Calculated properties

Formula	Space group	Theory	Bulk modulus B0 [GPa]	expt.
BaMgF4	Cmc21	BEEF-vdW	55	bulk modulus = 60.65 GPa (orthorhombic, 293 K, adiabatic, Hill average of single-crystal constants, ultrasonic pulse)
zinc-blende GaSb	F-43m	r2SCAN	53	bulk modulus = 56.3 GPa (zincblende)
hcp Tc	P63/mmc	PBEsol, Reuss's bound at 300 K, on the crystal relaxed again in that	317	bulk modulus = 278 GPa (hcp, polycrystal, 298 K)
Hf2SnC MAX phase	-	HSE06	148	bulk modulus = 169 GPa (MAX phase)
PbCrO4	P21/c	r2SCAN+rVV10	58	bulk modulus = 57 GPa (powder, 295 K, X-ray diffraction in a diamond cell)
hcp Cd	P63/mmc	OFR2, Reuss's bound, as under hydrostatic pressure	44	bulk modulus = 46.7 GPa (hcp)
CoSb3	Im-3	r2SCAN	92	bulk modulus = 82 GPa (skutterudite, 298 K, 95% dense)
sursassite (Mn2Al3Si3O11(OH)3)	-	vdW-DF3-opt2	139	-
xenotime HoPO4	-	vdW-DF-cx	155	bulk modulus = 152 GPa (zircon, single crystal, 300 K, high-pressure single-crystal XRD)
cubic BaTiO3	-	r2SCAN+D4	183	bulk modulus = 200 GPa (cubic perovskite)
AgAuTe4	P2/c	PBE0	29	bulk modulus = 41.1 GPa (low-pressure monoclinic P2/c, single crystal, 300 K, high-pressure XRD)
scheelite-type LiGdF4	-	PET-OMat, Reuss's bound at 300 K, on a structure that the potential relaxed and DFT didn't	69	bulk modulus = 76 GPa (Birch-Murnaghan fit)
perovskite NaOsO3	-	r2SCAN	167	bulk modulus = 152 GPa (orthorhombic perovskite, synchrotron XRD compression to 41 GPa)
rhombohedral Bi2Te3	R-3m	r2SCAN0	21	bulk modulus = 32.5 GPa (alpha, rhombohedral tetradymite)
Ca(OH)2	P-3m1	r2SCAN0, Reuss's bound, as under hydrostatic pressure	31	bulk modulus = 33 GPa
rhombohedral LiNbO3	R3c	HSE06	115	bulk modulus = 115.4 GPa (single crystal, 298 K, constant E, Reuss value from measured single-crystal elastic constants)
inverse spinel Fe2TiO4	Imma	PBEsol	176	Fe2TiO4 (spinel, Fd-3m): bulk modulus = 147 GPa
Ti4Ni2O	Fd-3m	RPBE	159	-
Ta4AlC3 MAX phase	-	r2SCAN+rVV10	255	bulk modulus = 260 GPa
rock-salt ZrC	Fm-3m	r2SCAN+D3	235	bulk modulus = 214.2 GPa (NaCl type (B1), 298 K, porous sample, density 6.118 g/cm3)
wolframite InTaO4	P2/c	HSEsol	202	bulk modulus = 179 GPa (powder, X-ray diffraction under pressure)
modified-fluorite RuO2	-	PBE+D3	291	bulk modulus = 399 GPa (cubic Pa-3)
rock-salt RbF	-	BEEF-vdW	22	bulk modulus = 26.7 GPa (ultrasonic)
quartz-type GaAsO4	-	optB88-vdW, Reuss's bound, as under hydrostatic pressure	37	-
delta-TiN	-	HSE06	314	bulk modulus = 325 GPa (cubic)
α-Al2O3	-	LAK	259	bulk modulus = 252 GPa (corundum)
BaCrO4	Pnma	vdW-DF-cx	54	bulk modulus = 53 GPa
wurtzite GaN	P63mc	PET-OMAD, Reuss's bound at 300 K, on a structure that the potential relaxed and DFT didn't	172	bulk modulus = 187 GPa (wurtzite, high-pressure X-ray diffraction)
BiMn2O5	Pbam	vdW-DF2	125	bulk modulus = 138 GPa (synchrotron powder XRD in diamond anvil cell)
CsCl-type LaAg	Pm-3m	revPBE	46	bulk modulus = 48.9 GPa (270 K, from measured elastic constants)
hcp Tl	-	rVV10	31	bulk modulus = 36.4 GPa (isothermal)
skutterudite IrAs3	-	r2SCAN	143	bulk modulus = 150 GPa (skutterudite)